DFT results

In the lab, NaLiZnS2 (alloy, P-3m1) shows a band gap of 3.41 eV (UV-Vis transmission).
Q: What does HSE06 give for NaLiZnS2 (P3m1)?
A: The theoretical energy gap is 3.04 eV.

Q: What does SevenNet-l3i5 (machine-learned potential) give for Nb3MoW2Ru3Ni3 (P-1) (remark: doubtful: it relaxed to a cell whose proportions differ from the given one's by over 8%)?
A: The compression modulus is 213 GPa.

Task: estimate the PET-MAD-S 1.6 (machine-learned potential) result for LiBa2AgSb2 (P-6m2).
Answer: E_form -1.05 eV atom⁻¹

Task: estimate the HSE06 result for AgZnGe (F-43m).
Answer: theoretical energy gap 0.00 eV

Q: What does SCAN+rVV10 give for NaAlPo2 (I4/mcm)?
A: The E_form is -0.46 eV atom⁻¹.

Task: estimate the PBEsol result for YGaTe2 (Amm2).
Answer: mass per unit volume 6.730 g/cm3, mean NN distance 2.845 Å, lattice constant a 4.300 Å, length of lattice vector b 4.187 Å, unit-cell parameter c 11.34 Å and average distance from the Ga site to its 7 nearest neighbors 2.964 Å

Q: What does LDA give for Ra2ZnWO6 (Fm-3m)?
A: The conduction-band effective mass is 1.32 m_0.

Q: What does PBEsol give for RuCu3 (I4/mmm)?
A: The elastic constant C13 is 180.1 GPa, the elastic constant C33 is 251.4 GPa, the elastic constant C44 is 109.3 GPa, the Drude plasma energy ħω_p averaged over directions is 3.059 eV, the ωp (basal plane) is 2.898 eV and the c-axis Drude plasma frequency is 3.358 eV.